We ran MACE-MPA-0 (machine-learned potential) on tetragonal V-Pd compound V7Pd9 (I4/mmm, No. 139) and found that its lowest optical phonon at the zone centre (negative if imaginary) is 70.47 cm⁻¹.
We ran HSE06 on LaAlS3 (R-3c) (remark: doubtful: the cell is unstable against strain in DFT) and found that its bulk modulus is 89 GPa.
We ran HSE06 on BaCaMnO4 (I4mm) and found that its density is 5.324 g/cm³, its mean distance to the nearest neighbour is 2.072 Å, its lattice constant a is 3.796 Å, its lattice constant c is 12.83 Å and its mean distance from the Ca site to its 9 nearest neighbours is 2.604 Å.
We ran r2SCAN on tetragonal Ti-Ag compound Ti2Ag5 (I4/mmm, No. 139) and found that its formation energy is -0.03 eV per atom.
We ran HSE06 on cubic Mn-Ni compound MnNi7 (Im-3m, No. 229) and found that its density of states within about 0.2 eV of the Fermi level is 0.254 states/eV per atom, its spin polarisation near the Fermi level is 29.47 % and its largest spin moment on one atom is 3.943 μB.
We ran PET-MAD-S 1.6 (machine-learned potential) on monoclinic AgBi3S5 (silver bismuth sulfide) (C2/m, No. 12) (-1.5% (100) biaxial strain) and found that its energy relative to the unstrained cell is 2.082 meV/atom and its mean in-plane stress, positive in tension is -0.883 GPa.
We ran PET-OMat-S (machine-learned potential) on HfTi5Ga4 (P4/m) and found that its bulk modulus is 116 GPa.
When cubic Cu-In compound Cu7In (Fm-3m, No. 225) is calculated with r2SCAN, the formation energy is 0.04 eV per atom.
When trigonal Hf2TaSnS8 (hafnium tantalum tin sulfide) (P3m1, No. 156) is calculated with LDA, the density of states within about 0.4 eV of the Fermi level is 0.209 states/eV per atom.
Experimentally, unstrained Ru (P63/mmc) has a volume of 13.57 Å³/atom (diffraction). When hcp elemental ruthenium (P63/mmc, No. 194) (+1.6% (0001) biaxial strain) is calculated with MS-PBEl, the volume is 13.8 Å³ per atom.
We ran r2SCAN on ZrTiO4 (Pmmm) (-2.4% uniaxial strain along [010]) and found that its longest distance from O to its first shell of neighbours is 2.074 Å and its mean transverse strain is 0.353 %.
We ran r2SCAN on monoclinic ordered GeS0.5Se0.5Te (P2, No. 3) and found that its median energy of the optical transitions is 4.075 eV.
We ran HSE12s on tetragonal RbCuMnTe2 (rubidium copper manganese telluride) (I-4m2, No. 119) (under uniaxial strain of +1.2% in the [001] direction) and found that its net magnetic moment is 1.00 μB per atom.
When hexagonal La-In-Bi compound LaInBi2 (P6/mmm, No. 191) is calculated with r2SCAN, the volume is 32.4 Å³ per atom.
We ran rSCAN on CsGaSe2 (C2/c) and found that its hole mass (harmonic mean over directions) is 1.530 m_e.
We ran PET-OMAD-S (machine-learned potential) on Zr4Pt4SnGeSi2 (Pm) (+2.4% uniaxial strain along [001], other dimensions held) and found that its energy relative to the unstrained cell is 7.930 meV/atom and its uniaxial stress, positive in tension is 5.329 GPa.
We ran r2SCAN on Ta2GaC MAX phase (-2% (0001) biaxial strain) and found that its volume is 13.9 Å³ per atom.
We ran LAK on trigonal LaTiPt2Ge2 (lanthanum titanium platinum germanide) (P-3m1, No. 164) (using the LaTiNi2Ge2 cell parameters) and found that its density of states within about 0.2 eV of the Fermi level is 0.520 states/eV per atom.
When tetragonal Re-Ni compound Re5Ni (P4/mmm, No. 123) is calculated with PET-OMat-S (machine-learned potential), the formation energy is 0.10 eV per atom.
We ran r2SCAN on TaTi3Co12 (Immm) (at 1.5 GPa) (remark: doubtful) and found that its density of states within about 0.4 eV of the Fermi level is 0.795 states/eV per atom, its spin polarisation near the Fermi level is -66.32 % and its largest spin moment on one atom is 1.564 μB.
We ran rev-vdW-DF2 on Zr2SnSSe5 (P3m1) (remark: doubtful: the gap is so narrow that the bands may be inverted) and found that its mean electron effective mass is 0.42 electron masses.
We ran TM on orthorhombic Ti-Ni compound TiNi5 (Cmmm, No. 65) and found that its density of states within about 0.2 eV of the Fermi level is 1.064 states/eV per atom.
When trigonal ScHf3C2S2 (P3m1, No. 156) is calculated with WC (remark: doubtful: it includes the strain energy of another functional's geometry), the formation energy is -1.45 eV per atom.
We ran r2SCAN on tetragonal V-Pt-Zn compound VPt3Zn2 (P4/mmm, No. 123) (-1.6% (001) biaxial strain) and found that its strain normal to the (001) plane is 1.782 %.